First-principles data

| Crystal | Space group | Case | Functional | Remark | Calculated electronic band gap [eV] | lab value |
|---|---|---|---|---|---|---|
| AlCuS4Zn2 | I-42m | - | r²SCANh | - | 3.0 | - |
| CaO6PbTi2 | Amm2 | - | HSE | - | 3.7 | - |
| PKU-5 (Al4B6O15) | - | - | r²SCAN | - | 6.6 | - |
| half-Heusler PdSnTi | - | - | DD-r²SCANH with spin-orbit coupling | - | 0.7 | - |
| Sb4Te3Se3 | P21/m | - | DD-r²SCANH with spin-orbit coupling | - | 0.7 | Sb2Se1.5Te1.5 (alloy): optical gap = 0.09 eV (optical properties) |
| SnTe4Tl2Zn | I-42m | - | r²SCAN+rVV10 | - | 0.5 | - |
| chalcopyrite As2SiZn | - | start: r²SCAN | GW (G0W0@r²SCAN) | - | 1.9 | band gap = 1.7 eV |
| In5P3S3 | Cm | - | HSE | - | 1.8 | - |
| BiO2Rb | C2/c | - | HSE | - | 3.0 | - |
| Ga2O6Sr3 | R-3c | - | HSE | - | 4.6 | - |
| ordered Hf0.25Ti0.75O2 | P2/c | - | HSE | - | 4.5 | - |
| Li2Mg3Si2 | R3m | - | r²SCANh | - | 0.6 | - |
| AgHg2InS4 | I-42m | - | HSE | - | 0.9 | - |
| NaS2Tl | R-3m | - | r²SCANh | - | 1.6 | - |
| CsNdTe3Zn | Cmcm | - | HSE | 4f levels left out | 2.0 | - |
| BaCdOTe | P63mc | - | r²SCAN | - | 2.1 | - |